Calculated properties

Calculations on hexagonal AlP in P6<sub>3</sub>mc (at 10 GPa) with PBEsol yield a calculated E<sub>g</sub> (direct) of 2.647 eV. In experiments on AlP (phase not stated) at ambient pressure, the smallest direct gap is 3.62 eV (77 K).
Calculations on rutile F<sub>2</sub>Fe in P4<sub>2</sub>/mnm (+2% biaxial strain in the (001) plane) with PBE (remark: doubtful: it relaxed to a cell whose proportions differ from the given one's by over 8%) yield a magnetic moment per atom of 0.00 μB/atom. As measured, F2Fe (amorphous) has a saturation moment per atom of 1.3 μB (film, approximate; saturated at high field, below 21 K, magnetization).
With PBE, we obtain for L11 CuPt in R-3m a Fermi-surface average of v<sub>F</sub> of 7.585 10⁵ m/s.
Calculations on Si2GeSn in P-6m2 (+1.2% biaxial strain in the (0001) plane) with PET-MAD-S 1.6 (machine-learned potential) yield a volume per atom of 24.7 Å³/atom.
With SevenNet-l3i5 (machine-learned potential), we obtain for monoclinic C<sub>3</sub>Hf<sub>3</sub>N<sub>4</sub>Nb<sub>4</sub> in Cm a Hill-averaged shear modulus G<sub>H</sub> of 122.4 GPa, a modulus of elasticity (Hill average) of 316.8 GPa, an isotropic Poisson ratio (VRH) of 0.294, a polycrystalline longitudinal elastic wave velocity v<sub>l</sub> of 6.411 km/s, a transverse wave speed c<sub>T</sub> in a polycrystalline solid of 3.463 km/s and a Debye temperature from elastic constants of 508.2 K.
Calculations on rhombohedral C<sub>4</sub>GeSi<sub>5</sub> in R3m with rev-vdW-DF2 yield a volume per atom of 12.6 Å³/atom.
With PBEsol, we obtain for cubic Cr<sub>3</sub>Si in Fm-3m a crystal density of 6.807 g/cc, an average nearest-neighbor distance of 2.443 Å, a length of lattice vector a of 5.642 Å and an average nearest-neighbor distance at the 8-coordinate Cr site of 2.443 Å. As measured, Cr3Si (A15, Pm-3n) has a density of 6.52 g/cm³ (pycnometric).
Calculations on SnCdO2 in Cm with LDA yield a volume per atom of 17.8 Å³/atom.
Calculations on wurtzite MgO in P6<sub>3</sub>mc with PBEsol yield a volume per atom of 11.8 Å³/atom. As measured, MgO (Fm-3m) has a volume of 9.28 Å³/atom (77 K, diffraction).
With PBE, we obtain for trigonal Cd<sub>3</sub>S<sub>2</sub>Se<sub>2</sub>Sn in P3m1 (remark: doubtful) a hole effective mass (harmonic mean over directions) of 1.401 m_e.
Calculations on zinc-blende HgSe in F-43m with PET-MAD-S 1.6 (machine-learned potential) (remark: without LO-TO splitting) yield a highest optical phonon frequency at Γ of 112 cm⁻¹. Experiment gives HgSe (F-43m) a highest zone-centre phonon of 133 cm⁻¹ (90 K, Raman scattering).
With r²SCAN+D3(BJ), we obtain for hexagonal K<sub>6</sub>S<sub>4</sub>Zn in P6<sub>3</sub>mc (remark: doubtful) a hole effective mass (harmonic mean over directions) of 1.561 m_e.
Calculations on NaCrO2 in C2/m (+3% uniaxial strain along [001]) with PBEsol yield a longest Cr bond length in the first coordination shell of 2.010 Å and a mean transverse strain ε<sub>trans</sub> of -0.692 %.
With PBEsol, we obtain for monoclinic Ge<sub>3</sub>HfO<sub>8</sub> in C2/m a ΔE<sub>f</sub> of -2.19 eV/atom.
Calculations on monoclinic KLiMnO<sub>2</sub> in C2/m with PBE+U yield a length of lattice vector a of 11.24 Å, a cell length b of 3.439 Å, a lattice parameter c of 8.476 Å and an interaxial angle β in the conventional cell of 120.5 deg.
Calculations on monoclinic Bi<sub>2</sub>BrCd<sub>2</sub>IS<sub>4</sub> in Cm (+3.6% biaxial strain in the (001) plane) with PBEsol yield a hole effective mass (harmonic mean over directions) of 1.134 m_e, a strain-induced change in total energy of 12.34 meV atom⁻¹ and an avg. in-plane stress (+ = tension) of 2.119 GPa.
With r2SCAN, we obtain for trigonal AlCuPt in P3m1 (on the lattice of CoCuAl) an electronic DOS in a window of about ±0.2 eV centered on the Fermi energy of 0.422 states/eV per atom.
Calculations on tetragonal NaScTe<sub>2</sub> in I4/mcm with MACE-MPA-0 (machine-learned potential) (remark: doubtful: the cell is unstable against strain in DFT) yield a C<sub>11</sub> of -4.69 GPa, a C<sub>12</sub> of 45.10 GPa, a C<sub>13</sub> of 6.26 GPa, a C<sub>33</sub> of 76.58 GPa and a C<sub>44</sub> of -8.46 GPa.
With PBE, we obtain for V3MoO6 in R3 (remark: doubtful) an electronic DOS in a window of about ±0.2 eV centered on the Fermi energy of 0.374 states/eV per atom, a spin polarisation near the Fermi level of 68.57 % and a largest single-site spin moment (m<sub>max</sub>) of 1.299 Bohr magnetons.
With PBEsol, we obtain for tetragonal HfO<sub>4</sub>Zr in I-4m2 (-1.5% biaxial strain in the (001) plane) a total (electronic + ionic) dielectric constant of 13.0. When Hf0.5Zr0.5O2 (alloy, Pca21) is measured, the static permittivity is 33.66 (at 100 kHz, 12 nm ALD ferroelectric film between TiN electrodes, annealed at 500 °C, from butterfly-shaped voltage sweep, capacitance-voltage).
Calculations on trigonal BeCu<sub>3</sub>O<sub>4</sub> in P3m1 with LDA yield a magnetic moment per atom of 0.00 μB/atom.
With optB86b-vdW, we obtain for orthorhombic SiTi in Cmmm (+0.5% biaxial strain in the (010) plane) a lowest Γ-point phonon frequency excluding acoustic modes (imaginary reported as negative) of 137.4 cm⁻¹.
Calculations on TaNbO4 in P21/c (+3.6% biaxial strain in the (100) plane, other dimensions held) with r2SCAN (remark: doubtful) yield a strain-induced change in total energy of 53.37 meV atom⁻¹.
Calculations on monoclinic Cl<sub>2</sub>Se<sub>3</sub> in P2<sub>1</sub>/c (-1.2% uniaxial strain along [100]) with PET-MAD-S 1.6+D3(BJ) (machine-learned potential) yield a volume per atom of 26.0 Å³/atom.
Calculations on monoclinic Ba<sub>2</sub>LaO<sub>6</sub>Ta in C2/m (+2% biaxial strain in the (001) plane, other dimensions held) with PET-OMAD-S (machine-learned potential) yield a strain-induced change in total energy of 8.989 meV atom⁻¹ and an avg. in-plane stress (+ = tension) of 4.317 GPa.
Calculations on tetragonal H in I4/mmm with PET-MAD-S 1.6+D3(BJ) (machine-learned potential) (remark: doubtful: it relaxed to a cell whose proportions differ from the given one's by over 8%) yield a volume per atom of 13.8 Å³/atom.
With rev-vdW-DF2, we obtain for SiSH2 in P4/mmm (remark: without LO-TO splitting) a highest optical phonon frequency at Γ of 1394 cm⁻¹.
With HSE06, we obtain for orthorhombic B<sub>3</sub>P<sub>2</sub>Sb in Cmc2<sub>1</sub> (on the lattice of B3P2As) a calculated E<sub>g</sub> (direct) of 1.095 eV.
Calculations on orthorhombic AlB<sub>3</sub>N<sub>4</sub> in Pmm2 (at 2 GPa) with optB88-vdW (remark: doubtful) yield a hole effective mass (harmonic mean over directions) of 1.183 m_e.
With PET-OMAD-S (machine-learned potential), we obtain for Au2ZnSnSe4 in I-42m a relative energy E<sub>rel</sub> (reference: I-4 ordering) of 14.71 meV atom⁻¹.
Calculations on a sheet of CdBrI (+0.8% biaxial strain in its plane) with r2SCAN (remark: doubtful) yield a CBM depth below vacuum of 3.79 eV.
With PET-OMat-S (machine-learned potential), we obtain for MnP-type CrP a compression modulus of 162 GPa.